Compound  Space group  System  Theory  Remark  Result  measured
Sr2TiCoO6  P4/mmm  +4.5% uniaxial strain along [001], other dimensions held  DFT (PBEsol)  doubtful: the k-mesh, or the interpolation on it, may be too coarse  largest local magnetic moment (spin contribution) 1.306 μB  -
Ge4SnTe5  Cm  -  DFT (r2SCAN)  -  cell volume per atom 29.1 Å^3/atom  -
AlC2GaW4  P-6m2  -0.5% uniaxial strain along [0001]  CHGNet 0.3.0 (machine-learned potential)  -  total energy per atom referenced to zero strain 0.075 meV/atom; applied uniaxial stress (σ > 0 for tension) -0.355 GPa  -
O5SSr2  C2/m  -  SCAN  -  computed band-gap energy 3.41 eV  -
Pb2ZrTiO6 (PZT 50/50)  P4mm  -3% biaxial strain in the (001) plane  revPBE  doubtful: it includes the strain energy of another functional's geometry  total energy per atom referenced to zero strain 3.924 meV/atom  -
CdN2Ti2  P4mm  -  PET-OMAD-S (machine-learned potential)  -  elastic stiffness coefficient c11 129.1 GPa; elastic stiffness coefficient c12 189.1 GPa; elastic stiffness coefficient c13 52.57 GPa; elastic stiffness coefficient c33 105.0 GPa; elastic stiffness coefficient c44 -5.18 GPa  -
beta-Y2Si2O7  C2/m  -  HSE06@PBE  -  computed band-gap energy 6.69 eV  -
Co4HfNbSi4  Cmmm  -  PET-OMat-S (machine-learned potential)  -  cell volume per atom 13.1 Å^3/atom  -
B-tantalum pentoxide  -  -  SevenNet-0 (machine-learned potential)  -  formation energy -2.87 eV per atom  Ta2O5 (phase not stated): formation enthalpy = -2027 kJ/mol
C3Si  P-4m2  +4.5% biaxial strain in the (001) plane  GFN1-xTB (tight binding)  -  computed band-gap energy 2.53 eV  -
Sb2SnTe4  -  2D form, +2.4% biaxial strain in its plane  DFT (PBE)  -  ionization potential 5.10 eV  -
FeSi-type osmium monosilicide  P213  -  DFT (PBEsol)  -  computed band-gap energy 0.48 eV  band gap = 0.34 eV (direct)
AsBi4BrO4  C2/m  at 2 GPa  DFT (PBEsol)  -  computed band-gap energy 0.00 eV  -
TiS2 (titanium disulfide)  Fm-3m  -  RPBE  doubtful  electronic DOS in a window of about ±0.2 eV centered on the Fermi energy 0.913 states/eV per atom  -
CdGeSe3  -  sheet  DFT (PBEsol)  -  a-axis lattice constant 3.711 Å; mean nearest-neighbour (NN) spacing 2.618 Å; distance between the outermost atomic planes 6.533 Å  -
MoTe4W  P-6m2  at 3 GPa  DFT (LDA)  -  mh* (harmonic average over directions) 1.203 m_0  -
Zn8S5Se3  P3m1  +2% uniaxial strain along [1-100], other dimensions held  DFT (r2SCAN)  -  mean nearest-neighbour (NN) spacing 2.368 Å; min. Se–1NN distance 2.425 Å; longest Se–X distance (X = first-shell neighbor) 2.467 Å  -
AgZnF3  Pnma  -  DFT (LDA)  -  cell volume per atom 11.8 Å^3/atom  AgZnF3 (Pm-3m): volume = 11.77 Å³/atom (diffraction)
Zn3InAlO6  R3m  -  r²SCAN+D3(BJ)  -  formation energy -2.07 eV per atom  -
Al3PAsSb  P3m1  at 4 GPa  DFT (PBE)  -  cell volume per atom 23.3 Å^3/atom  -
HfS2Se2Zr  -  2D form, +1.5% biaxial strain in its plane  DFT (PBE)  -  E_vac − E_CBM 5.12 eV  -
SnSi4Ge5  Cm  -1% uniaxial strain along [001]  DFT (r2SCAN)  -  cell volume per atom 22.4 Å^3/atom  -
Hf3ReS8  P-6m2  -  optB88-vdW  doubtful  electronic DOS in a window of about ±0.4 eV centered on the Fermi energy 0.280 states/eV per atom  -
RuNi2AgAl4  R-3m  -  SCAN  -  electronic DOS in a window of about ±0.2 eV centered on the Fermi energy 0.276 states/eV per atom  -
D022 VNi3  I4/mmm  -  MEAM (force field)  -  cell volume per atom 12.0 Å^3/atom  volume = 11.31 Å³/atom (diffraction)
CLi  Immm  +2.4% biaxial strain in the (001) plane  DFT (PBEsol)  -  longest C–X distance (X = first-shell neighbor) 1.261 Å; perpendicular strain ε⊥ along the (001) normal -0.765 %  -
Mo2Se8VZr  P-3m1  -  r²SCAN+rVV10  -  magnetic moment 0.10 μ_B/atom  -
CoPd2Fe  Cm  -  DFT (PBE)  -  D_calc 9.984 g/cm³; mean nearest-neighbour (NN) spacing 2.513 Å; a-axis lattice constant 9.135 Å; lattice parameter b 2.764 Å; unit cell dimension c 4.534 Å; ∠(a, c) of the conventional cell 107.8 deg  -
Li4Ni3O16Ti5  Cm  -  PBE+U  -  magnetic moment 0.14 μ_B/atom  -
YSc5N6  P-3m1  +2.4% biaxial strain in the (0001) plane, other dimensions held  PET-OMAD-S (machine-learned potential)  -  total energy per atom referenced to zero strain 19.83 meV/atom; avg. in-plane stress (+ = tension) 10.81 GPa  -
VN (vanadium nitride)  P4/nmm  at 2 GPa  DFT (PBE)  -  D(EF) 0.778 states/eV per atom; average vF 4.479 10⁵ m/s  -
Mn4O12PbV3  R-3  -  DFT (r2SCAN)  -  largest local magnetic moment (spin contribution) 4.330 μB  -